First-principles data

Calculations on AlYCO (R3̄m) with DFT-r2SCAN yield a net spin moment of 0.00 μB/atom.
Calculations on TiV2C3 (C2/m) with DFT-r2SCAN yield an E_f of -0.69 eV/atom.
With r2SCAN+U, we obtain for CoBa₂Ge₂O₇ (C2/c) a net spin moment of 0.00 μB/atom. As measured, CoBa2Ge2O7 (P-421m) has a saturation moment per atom of 0.2583 μB (in a saturating field, along c, 0.5 K, pulsed-field magnetization).
Calculations on the (112̄0) Al₂SrSb₂O₇ surface (R32) with DFT-r2SCAN yield a surface energy γ of 0.83 J/m2.
With DFT-HSE06, we obtain for telluronevskite (Bi₃TeSe₂) (P3̄m1) a calculated band gap E_g of 0.00 eV.
With r2SCAN+U, we obtain for antifluorite Na₂O (no spin) a modulus of rigidity (G) of 34.8 GPa and an E of 85.4 GPa.
With PBEsol+DMFT at 600 K with a fixed double counting, paramagnetic, we obtain for NiVGe (Pnma) an E_g (DMFT, paramagnetic) of 0.0 eV, a mass enhancement m*/m from DFT+DMFT of 1.67, a DMFT Sommerfeld coefficient C_el/T per formula unit of 11.6 mJ/(mol K²), a DMFT instantaneous local magnetic moment of 2.1 μ_B and a DMFT persistent local moment of 0.75 μ_B.
With DFT-HSE06, we obtain for YSb₃Te₆ (P2₁/m) a calculated band gap E_g of 0.71 eV.
With DFT-r2SCAN, we obtain for BeBa₂N₂ (I4/mmm) a net spin moment of 0.00 μB/atom.
With DFT-r2SCAN, we obtain for MnZr₅ (Cmmm) a net spin moment of 0.00 μB/atom.
Calculations on VCdO₃ (Pnma) (start: r²SCAN) with G0W0@r2SCAN yield a r2SCAN+G0W0 band gap of 2.10 eV, a minimum spin-conserving direct band gap (r2SCAN+G0W0) of 2.17 eV, a spin splitting of the conduction band edge (r2SCAN+G0W0) of 0.05 eV and a valence band edge spin splitting (G0W0 on r2SCAN) of 2.45 eV.
Calculations on WCa₃O₆ (P2₁/c) with r2SCAN+U yield a V/N of 12.8 Å³/atom. In the lab, it shows a volume of 12.91 Å³/atom (diffraction).